DFT results

DFT-PBEsol predicts that MgZnSSe (R3m, no. 160) ((101̄0) biaxial strain, ε = +3%) (remark: without LO-TO splitting) has a highest optical phonon frequency at Γ of 362 cm-1.

SCAN+rVV10 predicts that BAlAs₂ (Pmm2, no. 25) ((001) biaxial strain, ε = -1.5%) has an energy relative to the unstrained structure of 4.863 meV/atom and a mean in-plane normal stress in the tension-positive convention of -2.962 GPa.

SevenNet-l3i5 (machine-learned potential) predicts that Li₂SiSe₃ (Cc, no. 9) has an average volume per atom of 24 Å³ per atom.

DFT-r2SCAN predicts that ScBiO3 (Cc) (-1.5% biaxial strain in the (100) plane) has an energy relative to the unstrained structure of 3.922 meV/atom and a mean in-plane normal stress in the tension-positive convention of -3.112 GPa.

DFT-PBEsol gives Cs₂RbKCl₃F (Pm, no. 6) an average volume per atom of 34 Å³ per atom.

DFT-PBEsol predicts that Y₂GeMoO₈ (I4̄, no. 82) has a minimum optical phonon frequency ω_min at the Γ point (imaginary modes negative) of 93.34 cm-1.

PBEsol+D3(BJ) predicts that Cs₃RbAu₂P₂ (Pm, no. 6) has a formation enthalpy of -0.5 eV per atom.

DFT-PBEsol predicts that In₄P₃As (R3̄m, no. 166) has a minimum optical phonon frequency ω_min at the Γ point (imaginary modes negative) of 63.08 cm-1.

DFT-r2SCAN predicts that NiSi₂ (Fm3̄m, no. 225) has a lattice parameter a of 5.384 angstrom, a mass density of 4.888 g/cc and an average nearest-neighbor distance of 2.331 angstrom. As measured, it has a = 5.4 Å (C1) and a density of 4.83 g/cm³ (cubic, 298 K).

DFT-r2SCAN gives Al₂Te₃Se₂ (Cm, no. 8) a theoretical VBM–CBM gap of 1.4 eV.

vdW-DF2 gives MoWPt10 (C2/m) a formation enthalpy of -0.2 eV per atom.

WC predicts that Rh₃CuAl₄ (P4/mmm, no. 123) has an average volume per atom of 13 Å³ per atom.

DFT-HSE06 predicts that wurtzite GaP (P63mc) has a theoretical VBM–CBM gap of 2.2 eV. Experiment gives GaP (P63mc) a band gap of 2.19 eV (nanostructure, film, 10 K, photoluminescence excitation).

PET-OMat-S (machine-learned potential) predicts that wurtzite AlAs (-3.6% [0001] uniaxial strain) has an energy relative to the unstrained structure of 12.61 meV/atom and a uniaxial stress σ (positive in tension) of -4.746 GPa.

TASK predicts that half-Heusler VCoSn (F-43m) has a theoretical minimum direct band gap of 1.465 eV.

BEEF-vdW gives AgCl₃ (R3̄m, no. 166) a minimum optical phonon frequency ω_min at the Γ point (imaginary modes negative) of -81.24 cm-1.

r2SCAN+rVV10 predicts that LaNiSi₂ (R3̄m, no. 166) has an electronic DOS in a window of about ±0.2 eV centered on the Fermi energy of 0.370 states/eV per atom, an average band velocity magnitude at EF of 5.577 10⁵ m/s, a direction-averaged Drude plasma frequency of 4.292 eV, a free-carrier plasma energy in the ab plane of 4.518 eV, an intraband plasma energy for polarisation parallel to the c axis of 3.800 eV and a ρ0λ averaged over transport directions of 15.98 10⁻¹⁶ Ω m².

DFT-PBEsol gives Nb9Fe2Ru (C2/m) (+1% biaxial strain in the (001) plane) an average volume per atom of 16 Å³ per atom.

DFT-r2SCAN predicts that ScInO2 (P63/mmc) (remark: without LO-TO splitting) has a highest optical phonon frequency at Γ of 582 cm-1.

rSCAN predicts that Al₅P₃Se₃ (Pmm2, no. 25) has an average volume per atom of 22 Å³ per atom.

DFT-r2SCAN gives TiRhPdAg (Pmmm) a minimum optical phonon frequency ω_min at the Γ point (imaginary modes negative) of 81.79 cm-1.

PET-OMAD-S (machine-learned potential) gives Ti₂TaNbCu₈ (C2/m, no. 12) ((010) biaxial strain, ε = +2%) a minimum optical phonon frequency ω_min at the Γ point (imaginary modes negative) of 72.11 cm-1.

DFT-HSE06 predicts that Mg₂Zn₂STe₂Se (Pm, no. 6) has an average volume per atom of 27 Å³ per atom.

DFT (LDA) predicts that YNiB₂ (Amm2, no. 38) has an electronic DOS in a window of about ±0.2 eV centered on the Fermi energy of 0.692 states/eV per atom and an average band velocity magnitude at EF of 2.564 10⁵ m/s.